First-principles data

Q: What does DFT-LDA give for MoWN2 [P3m1]?
A: The N(E) within ~0.4 eV of E_F is 0.460 states/eV per atom.

Q: What does revPBE give for Cs2VPbI6 [Fm-3m]?
A: The hole effective mass (harmonic mean over directions) is 4.118 m0 and the maximum spin magnetic moment on a single atom is 2.990 Bohr magnetons.

Q: What does DFT-LDA give for half-Heusler FeVSb?
A: The lowest zone-center optical phonon frequency (negative if imaginary) is 227.4 cm-1.

Task: estimate the r2SCAN meta-GGA result for cubic SnTl2Cl6 [Fm-3m, no. 225] ((001)-plane biaxial strain: -3.6%, cell clamped out of plane).
Answer: mean nearest-neighbor separation 2.650 angstrom, shortest center-to-vertex distance in the Cl coordination polyhedron 2.424 angstrom and longest Cl–neighbour distance in the first coordination sphere 2.446 angstrom

Q: What does r2SCAN meta-GGA give for cubic SrSi2 [P4132, no. 213] ((111)-plane biaxial strain: -4.5%, cell clamped out of plane) (remark: without LO-TO splitting)?
A: The highest Γ-point phonon frequency is 485 cm-1.

Task: estimate the BLYP result for rhombohedral MnCrTe2 [R3m, no. 160].
Answer: N(E) within ~0.2 eV of E_F 0.513 states/eV per atom, mean Fermi velocity ⟨v_F⟩ 3.384 10⁵ m/s and maximum spin magnetic moment on a single atom 4.659 Bohr magnetons

Q: What does rSCAN give for cubic CdTe [F-43m, no. 216] (uniaxial strain ε = +1.2% along [001])?
A: The energy relative to the unstrained structure is 0.352 meV per atom and the tension-positive uniaxial stress is 0.296 GPa.

Q: What does DFT-LDA give for B6N5P [Cm]?
A: The N(E) within ~0.4 eV of E_F is 0.106 states/eV per atom.

Q: What does DFT (PBE) give for HfZr2NbO8 [Amm2] (on the lattice of HfZr2GeO8) (remark: doubtful)?
A: The N(E) within ~0.4 eV of E_F is 0.300 states/eV per atom.

Q: What does DFT (PBE) give for cubic ordered Mg0.75Cd0.25O [Pm-3m, no. 221]?
A: The mean atomic volume is 11.0 Å³ per atom.

Task: estimate the DFT (PBEsol) result for trigonal ordered ZnS0.5Se0.5 [P3m1, no. 156] (ε_biax = +1% in the (0001) plane).
Answer: hole effective mass (harmonic mean over directions) 0.330 m0, energy relative to the unstrained structure 1.598 meV per atom and ⟨σ_∥⟩ (tension positive) 1.378 GPa

Task: estimate the PET-OMat-S (machine-learned potential) result for RuPtGeSi [P21].
Answer: lowest zone-center optical phonon frequency (negative if imaginary) 65.09 cm-1

In the lab, TaCr2 (cubic, Fd-3m) shows a formation enthalpy of -27 kJ/mol (298 K).
Q: What does DFT (PBEsol) give for TaCr2 [P63/mmc]?
A: The E_f is -0.11 eV atom⁻¹.

Task: estimate the rSCAN result for monoclinic Bi3Sb [Cm, no. 8] (remark: doubtful).
Answer: N(E) within ~0.2 eV of E_F 0.064 states/eV per atom

Q: What does PET-MAD-S 1.6 (machine-learned potential) give for cubic ordered Al0.75Ga0.25Bi [P-43m, no. 215] ((001)-plane biaxial strain: +1%, cell clamped out of plane)?
A: The energy relative to the unstrained structure is 1.869 meV per atom and the ⟨σ_∥⟩ (tension positive) is 0.931 GPa.

As measured, unstrained FeTe2 (Pnnm) has a volume of 21.44 Å³/atom (diffraction).
Q: What does DFT (PBE) give for orthorhombic FeTe2 (uniaxial strain ε = +1% along [010])?
A: The mean atomic volume is 21.5 Å³ per atom.

Task: estimate the PBE+U result for orthorhombic V2CaO5 [Pmmn, no. 59].
Answer: magnetization M 0.00 μB/atom

Task: estimate the HSE06@PBE result for tetragonal BaNa4S2Br2 [P4/mmm, no. 123].
Answer: calculated direct band gap 3.223 eV

Q: What does DFT (PBE) give for monoclinic CoFe7 [C2/m, no. 12] (uniaxial strain ε = +1.5% along [001])?
A: The mean atomic volume is 11.6 Å³ per atom.

Q: What does SevenNet-0 (machine-learned potential) give for Al4NbC4 [P-3m1]?
A: The elastic stiffness c44 is 83.66 GPa, the Poisson's ratio (Voigt–Reuss–Hill average) is 0.289, the longitudinal wave velocity of the polycrystalline aggregate is 8.609 km s⁻¹, the polycrystalline transverse sound velocity is 4.687 km s⁻¹ and the Θ_D (elastic) is 687.4 K.

Task: estimate the DFT (PBE) result for tetragonal TiNbHf2O8 [P-42m, no. 111] (uniaxial strain ε = -1.6% along [001]) (remark: doubtful).
Answer: N(E) within ~0.4 eV of E_F 0.234 states/eV per atom and near-E_F spin polarization 54.98 %

Task: estimate the DFT-LDA result for monoclinic ordered Sn0.5Ge0.25Si0.25 [C2/m, no. 12] (ε_biax = +1.5% in the (100) plane).
Answer: mean atomic volume 26.8 Å³ per atom

Q: What does EAM (force field) give for orthorhombic AlCoMoTi [Pmmm, no. 47] ((010)-plane biaxial strain: +3%, cell clamped out of plane) (remark: doubtful: it relaxed to a cell whose proportions differ from the given one's by over 8%; without LO-TO splitting)?
A: The highest Γ-point phonon frequency is 269 cm-1.

Task: estimate the DFT (PBE) result for trigonal Ga3PAs2 [P3m1, no. 156] ((0001)-plane biaxial strain: +1.5%, cell clamped out of plane) (remark: without LO-TO splitting).
Answer: highest Γ-point phonon frequency 334 cm-1